DFT results

Crystal & Space group & Case & Method & Mean atomic volume [Å3/atom] & measured \\
\hline
AgNiMoF6 & R3 & - & r2SCAN+U & 13.9 & - \\
tetragonal Rh$_{2}$VSi & #139 & - & DFT (PBE) & 13.4 & - \\
rhombohedral Pa$_{2}$OsAs & #166 & - & r2SCAN meta-GGA & 23.6 & - \\
trigonal KAu$_{3}$S$_{2}$ & #164 & - & HSEsol & 26.6 & - \\
PtHg4 & Im-3m & - & r2SCAN meta-GGA & 24.8 & volume 23.67 Å³/atom (diffraction) \\
Ag5(PO4)Te & P4/nmm & - & r2SCAN+rVV10 & 16.0 & - \\
NiPtAl & C2/m & - & DFT (PBE) & 13.4 & - \\
orthorhombic ZrNi$_{2}$Be & #62 & - & r2SCAN meta-GGA & 12.4 & - \\
trigonal NiMnUO$_{6}$ & #149 & - & r2SCAN+U & 11.0 & - \\
monoclinic ThTeO$_{4}$ & #13 & - & r2SCANh & 14.4 & - \\
rhombohedral LiMn$_{2}$TaO$_{6}$ & #146 & - & r2SCAN meta-GGA & 10.5 & - \\
hexagonal Dy$_{2}$SiTe & #194 & - & r2SCAN meta-GGA & 27.5 & - \\
monoclinic AgCuF$_{4}$ & #14 & - & r2SCANh & 12.3 & - \\
hexagonal Mn$_{2}$(CN$_{2}$)S & #187 & - & r2SCAN meta-GGA & 13.4 & - \\
U3Pt4Ge4 & Immm & - & r2SCAN meta-GGA & 19.1 & - \\
rhombohedral K$_{2}$Sc$_{2}$GeS$_{5}$ & #160 & - & r2SCAN+rVV10 & 22.3 & - \\
Ca2ThI6 & P-3m1 & - & r2SCAN+rVV10 & 38.5 & - \\
CsCl-type HfRu & - & - & r2SCAN meta-GGA & 16.9 & volume 16.77 Å³/atom (diffraction) \\
Ac2Ti2O7 & Cmc21 & - & r2SCAN meta-GGA & 13.3 & - \\
Eu2H2(BH4)Cl & Cm & - & r2SCAN meta-GGA & 12.2 & - \\
monoclinic PdTaNbS$_{6}$ & #8 & - & rev-vdW-DF2 & 19.3 & - \\
monoclinic CsPdAgAs$_{2}$ & #11 & - & r2SCAN meta-GGA & 30.5 & - \\
ReGaGe & I4mm & no spin & r2SCAN meta-GGA & 14.4 & - \\
PbGeO3 & R-3 & - & r2SCAN meta-GGA & 17.1 & volume 17.08 Å³/atom (293 K, diffraction) \\